Calculated properties

P4N6O [#58] by hybrid DFT (HSE06) => lattice constant a 6.124 Å, lattice constant b 6.855 Å, lattice constant c 6.827 Å, density 2.595 g/cm³, mean distance to the nearest neighbour 1.577 Å
B3N2As [R32] by r2SCAN+rVV10 => lattice constant a 4.415 Å, lattice constant c 28.29 Å, density 2.824 g/cm³, mean distance to the nearest neighbour 1.547 Å
In4AlN3As2 [Cm], +2% uniaxial strain along [010] by DFT (r2SCAN) => lattice constant a 12.40 Å, lattice constant b 3.791 Å, lattice constant c 9.336 Å, density 6.054 g/cm³, mean distance to the nearest neighbour 2.177 Å, shortest distance from Al to its first shell of neighbours 1.872 Å
MoVTe4 [#164], ε_biax = +1% in the (0001) plane by r2SCAN+rVV10 => lattice constant a 3.613 Å, lattice constant c 28.03 Å, density 6.889 g/cm³, mean distance to the nearest neighbour 2.725 Å, shortest distance from Mo to its first shell of neighbours 2.737 Å, longest distance from Mo to its first shell of neighbours 2.738 Å
ScPt5Sb [#123], under 1.5 GPa pressure by DFT (r2SCAN) => lattice constant a 4.011 Å, lattice constant c 7.468 Å, density 15.79 g/cm³, mean distance to the nearest neighbour 2.714 Å, shortest distance from Sc to its first shell of neighbours 2.802 Å, longest distance from Sc to its first shell of neighbours 2.836 Å
LiAcFeH6 [#156] by hybrid DFT (HSE06) => lattice constant a 4.785 Å, lattice constant c 4.472 Å, density 5.541 g/cm³, mean distance to the nearest neighbour 1.746 Å, shortest distance from Li to its first shell of neighbours 1.971 Å, longest distance from Li to its first shell of neighbours 1.971 Å
CrGe2F6 [#2] by rev-vdW-DF2 => lattice constant a 4.938 Å, lattice constant b 4.980 Å, lattice constant c 6.269 Å, density 3.563 g/cm³, mean distance to the nearest neighbour 1.910 Å
In3B3N4P2 [#38] by r2SCAN+D3(BJ) => lattice constant a 5.276 Å, lattice constant b 2.856 Å, lattice constant c 24.48 Å, density 4.455 g/cm³, mean distance to the nearest neighbour 1.722 Å, shortest distance from N to its first shell of neighbours 1.376 Å
β-carborundum, ε_biax = -1% in the (111) plane by DFT (PBEsol) => lattice constant a 4.330 Å, density 3.280 g/cm³, mean distance to the nearest neighbour 1.872 Å, shortest distance from C to its first shell of neighbours 1.872 Å, longest distance from C to its first shell of neighbours 1.884 Å, strain normal to the (111) plane 0.222 %; vs experiment: unstrained SiC (β, F-43m): a = 4.358 Å; unstrained SiC (β, fcc, F-43m): density = 3.17 g/cm³
Sc4NiIn3 [#123], ferromagnetic by DFT (r2SCAN) => lattice constant a 3.217 Å, lattice constant c 15.99 Å, density 5.849 g/cm³, mean distance to the nearest neighbour 2.979 Å
Ga4SiC4 [P63mc], +1.5% biaxial strain in the (0001) plane by hybrid DFT (HSE06) => lattice constant a 3.349 Å, lattice constant c 22.54 Å, density 5.385 g/cm³, mean distance to the nearest neighbour 1.976 Å, shortest distance from C to its first shell of neighbours 1.882 Å, longest distance from C to its first shell of neighbours 2.189 Å
Mo3Co4Ni5 [#123] by DFT (r2SCAN) => lattice constant a 3.556 Å, lattice constant c 10.89 Å, density 9.853 g/cm³, mean distance to the nearest neighbour 2.505 Å, shortest distance from Ni to its first shell of neighbours 2.515 Å, longest distance from Ni to its first shell of neighbours 2.596 Å
Freon 12 [#43] by r2SCAN+D3(BJ) (remark: doubtful) => lattice constant a 10.06 Å; vs experiment: a = 10.168, b = 14.964, c = 5.1 Å (1.5 K, powder neutron diffraction, on the paper's own axes)
Os2Sb2TeS [#2], uniaxially strained by -1.2% along [010] by DFT (r2SCAN) => lattice constant a 6.401 Å, lattice constant b 6.399 Å, lattice constant c 6.513 Å, density 10.56 g/cm³, mean distance to the nearest neighbour 2.508 Å, shortest distance from Os to its first shell of neighbours 2.370 Å
Ga6AlBN4As4 [P1] by DFT (r2SCAN) => lattice constant a 6.714 Å, lattice constant b 6.776 Å, lattice constant c 7.048 Å, density 5.417 g/cm³, mean distance to the nearest neighbour 1.976 Å, shortest distance from Al to its first shell of neighbours 1.857 Å
Ge3Sn2SeTe4 [#44] by hybrid DFT (HSE06) => lattice constant a 4.214 Å, lattice constant b 6.104 Å, lattice constant c 22.31 Å, density 6.047 g/cm³, mean distance to the nearest neighbour 2.831 Å, shortest distance from Te to its first shell of neighbours 2.784 Å
HgZn4Te5 [#160], uniaxially strained by +1% along [0001] by DFT (r2SCAN) => lattice constant a 4.371 Å, lattice constant c 54.43 Å, density 6.084 g/cm³, mean distance to the nearest neighbour 2.673 Å, shortest distance from Te to its first shell of neighbours 2.649 Å, longest distance from Te to its first shell of neighbours 2.816 Å
SiGe4C3 [#121] by hybrid DFT (HSE06) => lattice constant a 4.829 Å, lattice constant c 9.579 Å, density 5.273 g/cm³, mean distance to the nearest neighbour 2.044 Å, shortest distance from Ge to its first shell of neighbours 1.997 Å, longest distance from Ge to its first shell of neighbours 2.278 Å
C14H14N4O6 [#2], uniaxially strained by -2.4% along [010] by HSE06+D3 => lattice constant a 3.823 Å, lattice constant b 7.248 Å, lattice constant c 12.41 Å, density 1.634 g/cm³, mean distance to the nearest neighbour 1.134 Å, shortest distance from O to its first shell of neighbours 1.240 Å; vs experiment: C14H14N4O6 (P-1): a = 3.671, b = 7.603, c = 12.478 Å (single crystal, 100 K, single-crystal X-ray diffraction, on the paper's own axes)
Ta5Nb [#164], uniaxially strained by +1.5% along [0001] by DFT (r2SCAN) => lattice constant a 4.660 Å, lattice constant c 5.801 Å, density 15.19 g/cm³, mean distance to the nearest neighbour 2.847 Å, shortest distance from Nb to its first shell of neighbours 2.849 Å, longest distance from Nb to its first shell of neighbours 2.900 Å
Ca3YNP2 [#71], uniaxially strained by +1.5% along [001] by DFT (r2SCAN) => lattice constant a 4.555 Å, lattice constant b 4.583 Å, lattice constant c 15.09 Å, density 3.006 g/cm³, mean distance to the nearest neighbour 2.555 Å, shortest distance from N to its first shell of neighbours 2.278 Å
Ba3CaLa2N4 [#6], under 6 GPa pressure by DFT (r2SCAN) => lattice constant a 6.385 Å, lattice constant b 3.677 Å, lattice constant c 9.832 Å, density 5.784 g/cm³, mean distance to the nearest neighbour 2.540 Å, shortest distance from La to its first shell of neighbours 2.578 Å
Cd6LaSc [#123], ε_biax = -1.6% in the (001) plane by DFT (r2SCAN) => lattice constant a 4.943 Å, lattice constant c 7.447 Å, density 7.833 g/cm³, mean distance to the nearest neighbour 3.049 Å, shortest distance from La to its first shell of neighbours 3.193 Å, longest distance from La to its first shell of neighbours 3.723 Å
Ti2TaMo5 [#139] by DFT (r2SCAN) => lattice constant a 6.342 Å, lattice constant c 6.331 Å, density 9.864 g/cm³, mean distance to the nearest neighbour 2.745 Å
TiSnPtS6 [#156], ε_biax = +1.6% in the (0001) plane by r2SCAN+rVV10 => lattice constant a 3.603 Å, lattice constant c 16.69 Å, density 4.901 g/cm³, mean distance to the nearest neighbour 2.475 Å, shortest distance from S to its first shell of neighbours 2.402 Å, longest distance from S to its first shell of neighbours 2.557 Å
beta-gallium sesquiselenide [#9] by DFT (r2SCAN) => lattice constant a 6.721 Å, lattice constant b 11.81 Å, lattice constant c 6.691 Å, density 4.969 g/cm³, mean distance to the nearest neighbour 2.386 Å, β of the conventional cell 108.6 °; vs experiment: a = 6.661, b = 11.652, c = 6.649 Å (X-ray powder diffraction, on the paper's own axes)
TaNb3N4 [#11] by DFT (r2SCAN) => lattice constant a 6.240 Å, lattice constant b 4.354 Å, lattice constant c 7.086 Å, density 9.889 g/cm³, mean distance to the nearest neighbour 2.137 Å, β of the conventional cell 115.9 °
Fe5CoGa2 [#55], uniaxially strained by -1% along [100] by DFT (PBEsol) => lattice constant a 5.043 Å, lattice constant b 10.15 Å, lattice constant c 3.611 Å, density 8.583 g/cm³, mean distance to the nearest neighbour 2.506 Å, shortest distance from Fe to its first shell of neighbours 2.511 Å
Al4SiO8 [C2/m] by hybrid DFT (HSE06) => lattice constant a 11.78 Å, lattice constant b 2.850 Å, lattice constant c 9.023 Å, density 3.555 g/cm³, mean distance to the nearest neighbour 1.761 Å, β of the conventional cell 125.5 °; vs experiment: Al4SiO8 (2:1 mullite, Pbam): density = 3.125 g/cm³ (298 K, X-ray diffraction)
La3YSc2O6 [#12], uniaxially strained by -1% along [001] by DFT (r2SCAN) => lattice constant a 6.647 Å, lattice constant b 11.56 Å, lattice constant c 6.578 Å, density 4.804 g/cm³, mean distance to the nearest neighbour 2.147 Å, shortest distance from Y to its first shell of neighbours 2.134 Å
alpha-ditantalum carbide [#164], ε_biax = +1.5% in the (11-20) plane by DFT (r2SCAN) => lattice constant a 3.142 Å, lattice constant c 5.020 Å, density 14.65 g/cm³, mean distance to the nearest neighbour 2.194 Å, shortest distance from Ta to its first shell of neighbours 2.194 Å, longest distance from Ta to its first shell of neighbours 2.222 Å; vs experiment: unstrained Ta2C (P-3m1): a = 3.097, c = 4.94 Å, density = 15.1 g/cm³ (298 K)
Au4Ge [P4/nbm] by DFT (r2SCAN) (remark: doubtful: two programs disagree under PBEsol) => lattice constant a 5.596 Å